PBE predicts that cubic perovskite SnCaO3 has a formation energy of -2.04 eV per atom.

r2SCAN+SOC gives C15 V2Hf (space group No. 227) a formation energy of 0.05 eV per atom.

SCAN predicts that monoclinic Sn2NbTe6 (space group No. 12) (remark: doubtful: it includes the strain energy of another functional's geometry) has a formation energy of -0.16 eV per atom.

PET-OMAD-S+D3(BJ) (machine-learned potential) predicts that monoclinic InAuCl4 (space group No. 12) has a formation energy of -0.70 eV per atom.

LDA predicts that CdF2 (space group P42/mnm) has a formation energy of -2.28 eV per atom. Measurements on CdF2 (Fm-3m) find a formation enthalpy of -700.9 kJ/mol, or -2.421 eV/atom.

r2SCAN predicts that NiIn3 (space group P63/mmc) has a formation energy of 0.07 eV per atom.

PBEsol predicts that trigonal Al2Hf8C3N3 (space group No. 156) (remark: doubtful: it includes the strain energy of another functional's geometry) has a formation energy of -1.35 eV per atom.

MACE-MPA-0 (machine-learned potential) gives hexagonal ZrBaO3 (space group No. 194) a formation energy of -3.03 eV per atom. In the lab, ZrBaO3 (Pm-3m) shows a formation enthalpy of -1780 kJ/mol (298 K, Barin's thermochemical tables).

RPBE predicts that orthorhombic WFe4TeO12 (space group No. 65) (remark: doubtful: it includes the strain energy of another functional's geometry) has a formation energy of -1.11 eV per atom.

r2SCAN predicts that Y3Sc2InSb6 (space group P3m1) has a formation energy of -1.03 eV per atom.

PBE+D3 gives spinel Si3N4 (remark: doubtful: it includes the strain energy of another functional's geometry) a formation energy of -1.07 eV per atom. When it is measured, the formation enthalpy is -776 kJ/mol, or -1.149 eV/atom (powder, oxide melt drop solution calorimetry).

LDA gives orthorhombic NiTiSi4 (space group No. 38) (remark: doubtful: it includes the strain energy of another functional's geometry) a formation energy of -0.22 eV per atom.